Calculated properties

Crystal; Symmetry; System; Theory; Remark; Result; experimental value
Sn2SiGe3; P3m1; -; GFN1-xTB (tight binding); -; average volume per atom 26.4 A^3/atom; -
trigonal AlB2P3; P3m1; -; WC; doubtful: the gap is so narrow that the bands may be crossed or inverted; computed band gap 0.12 eV; -
rhombohedral Na3CuI4; R-3m; at 0.5 GPa; PBEsol+U; -; average volume per atom 29.1 A^3/atom; -
ScPb2TaO6; C2/m; -; r2SCAN; -; CBM effective mass 0.32 m_e; -
orthorhombic MoAg; Cmmm; +1% uniaxial strain along [001]; PET-OMAD-S (machine-learned potential); -; softest optical mode frequency at q = 0 (negative if unstable) 49.00 cm^-1; -
tetragonal Al5Sb4As; I-4; -; HSE06@PBE; -; computed band gap 1.76 eV; -
MnS; Cmc21; -; PBEsol; -; largest S–ligand distance in the first coordination shell 2.331 Å; -
tetragonal KCuH3; I4/mcm; +3% biaxial strain in the (001) plane; PET-OMAD-S (machine-learned potential); -; average volume per atom 11.7 A^3/atom; -
NaVSe2; R-3m; -; PBE; -; "near-Fermi-level density of states (DOS, window half-width ≈ 0.2 eV) 1.119 states/eV per atom; mean Fermi speed 0.866 10⁵ m/s; spin polarization ratio near the Fermi energy 100 %; max. atomic spin moment m_s 1.963 Bohr magnetons"; -
FeZnTe2; P-4m2; -; PBEsol; -; formation energy per atom -0.02 eV per atom; -
hexagonal CuInS2; P63/mmc; -; PBE; -; average volume per atom 23.6 A^3/atom; CuInS2 (I-42d): volume = 21.20 Å³/atom (diffraction)
wurtzite GaAs; P63mc; -0.8% uniaxial strain along [1-100]; Tersoff (force field); without LO-TO splitting; highest Γ-point phonon frequency 351 cm^-1; GaAs (P63mc): highest zone-centre phonon = 267 cm⁻¹ (nanostructure, Raman scattering at room temperature)
trigonal In4B2P3Sb3; P3m1; -; LDA; doubtful: it includes the strain energy of another functional's geometry; formation energy per atom 0.13 eV per atom; -
IrRuNi2Si4; Pm; -; PBEsol; -; near-Fermi-level density of states (DOS, window half-width ≈ 0.2 eV) 0.348 states/eV per atom; -
rhombohedral InGaAl3N5; R3m; +2% biaxial strain in the (0001) plane, other dimensions held; r2SCAN; -; CBM effective mass 0.22 m_e; -
SrPbTi2O6; P4/mmm; P4/mmm order with 67% unlike pairs; WC; doubtful: it includes the strain energy of another functional's geometry; energy relative to the ordered I-42m structure 0.150 meV per atom; -